Computed values

Calculations on Hf at the Nb position (Hf_Nb) (next to 1 C and 5 N) in Nb3Ti5C2N6 in Pm (1 in every 6 substituted) with hybrid DFT (HSE06) yield a density of states within about 0.4 eV of the Fermi level of 0.302 states/eV per atom. Calculations on Co11Ir3 in P-6m2 with hybrid DFT (HSE06) yield a density of states within about 0.4 eV of the Fermi level of 0.309 states/eV per atom, a spin polarisation near the Fermi level of -20.34 % and a largest spin moment on one atom of 2.317 μB. With GAM, we obtain for Cr at the vanadium position (Cr_V) in VNb3Ta2C3 in P3m1 (1 in every 4 substituted) a density of states within about 0.4 eV of the Fermi level of 0.445 states/eV per atom. With hybrid DFT (HSE06), we obtain for a neutral Y-on-Zn antisite (Y_Zn) (site 4 of 4) in Zn8Sc3Y in P3m1 (supercell size: 36 atoms) a density of states within about 0.4 eV of the Fermi level of 0.554 states/eV per atom. With HSE03, we obtain for a neutral Zn-on-Sr antisite (Zn_Sr) (12-fold site) in ZnCa3Sr in Cm (supercell size: 30 atoms) a density of states within about 0.4 eV of the Fermi level of 0.888 states/eV per atom. With N12, we obtain for Li substituting for Ag (site 1 of 3) in Ag2Cu in P-3m1 (1 in 24) a density of states within about 0.4 eV of the Fermi level of 0.275 states/eV per atom. With r2SCAN-L, we obtain for Hf at the Ta position (Hf_Ta) in MoNb2Ta2P5 in P-6m2 (1 in every 6 substituted) a density of states within about 0.4 eV of the Fermi level of 0.301 states/eV per atom. With DFT (PBEsol), we obtain for a 2D form of ordered WSe1.5Te0.5 a density of states within about 0.4 eV of the Fermi level of 0.226 states/eV per atom. With HSE12s, we obtain for Si at the Al position (Si_Al) in ordered Hf0.5Ti0.5Pd2Al in P-6m2 (1 in every 8 substituted) a density of states within about 0.4 eV of the Fermi level of 0.428 states/eV per atom. With MS-B86bl, we obtain for VMoO5 in P4/n a density of states within about 0.4 eV of the Fermi level of 0.089 states/eV per atom, a spin polarisation near the Fermi level of 43.53 % and a largest spin moment on one atom of 0.902 μB. Experimentally, it has an ordered moment of 0.41 μB (for V, 2 K, neutron powder diffraction). Calculations on the neutral Ti vacancy (V_Ti) (next to 12 Co, 3 Nb and 1 Ti) in Co8NbTi3 in Cm (supercell size: 36 atoms) with SOGGA11 yield a density of states within about 0.4 eV of the Fermi level of 1.437 states/eV per atom. With DFT (PBEsol), we obtain for A15 GaNb3 in Pm-3n a density of states within about 0.4 eV of the Fermi level of 1.246 states/eV per atom. Calculations on Ge at the Al position (Ge_Al) in AlCuNiCo in F-43m (1 in every 8 substituted) with DFT (PBEsol) yield a density of states within about 0.4 eV of the Fermi level of 0.833 states/eV per atom. With v2-sregTM, we obtain for Br at the S position (Br_S) (next to 1 Ag, 2 In and 1 Sn) in Sn2In3AgS8 in R3m (1 in every 16 substituted) (remark: doubtful: the average over energy may be far from the value at the Fermi level itself, and can even change the other way) a density of states within about 0.4 eV of the Fermi level of 0.071 states/eV per atom. With DFT (r2SCAN), we obtain for Sb at the Sn position (Sb_Sn) (site 2 of 2) in Sn3Pd12Ti in P4/mmm (1 in every 6 substituted) a density of states within about 0.4 eV of the Fermi level of 0.301 states/eV per atom. Calculations on Zn at the Ga position (Zn_Ga) in GaPt6Y in P4/mmm (1 in every 4 substituted) with HISS yield a density of states within about 0.4 eV of the Fermi level of 0.482 states/eV per atom. Calculations on Ga at the Al position (Ga_Al) (site 1 of 3) in Al4ScLa in Pmma (1 in every 16 substituted) with DFT (PBEsol) yield a density of states within about 0.4 eV of the Fermi level of 0.567 states/eV per atom. With optB88-vdW, we obtain for IrFeTiHf in F-43m a density of states within about 0.4 eV of the Fermi level of 0.677 states/eV per atom, a spin polarisation near the Fermi level of 39.13 % and a largest spin moment on one atom of 1.212 μB. Calculations on a neutral Co-on-Ag antisite (Co_Ag) (site 2 of 2) in Cu3Ag2Co3 in Cm (supercell size: 24 atoms) with DFT (PBEsol) yield a density of states within about 0.4 eV of the Fermi level of 1.035 states/eV per atom, a spin polarisation near the Fermi level of -67.82 %, a net spin moment of the cell of 16.92 μB and a largest spin moment on one atom of 1.721 μB. Calculations on ordered Ta0.5Nb0.5WS4 in P3m1 with optPBE-vdW yield a density of states within about 0.4 eV of the Fermi level of 0.350 states/eV per atom. With DFT (PBEsol), we obtain for NiMn5S8 in I-4m2 a density of states within about 0.4 eV of the Fermi level of 0.531 states/eV per atom, a spin polarisation near the Fermi level of -36.45 % and a largest spin moment on one atom of 3.184 μB. With DFT (PBEsol), we obtain for N substituting for O (next to 2 Sc and 2 Y) in YSc2O4 in Cmcm (1 in 24) a density of states within about 0.4 eV of the Fermi level of 0.176 states/eV per atom. Calculations on BiSn5Y8 in I-4 with DFT (LDA) yield a density of states within about 0.4 eV of the Fermi level of 0.673 states/eV per atom. With TASK, we obtain for Ga2CuV in P4/mmm a density of states within about 0.4 eV of the Fermi level of 0.297 states/eV per atom.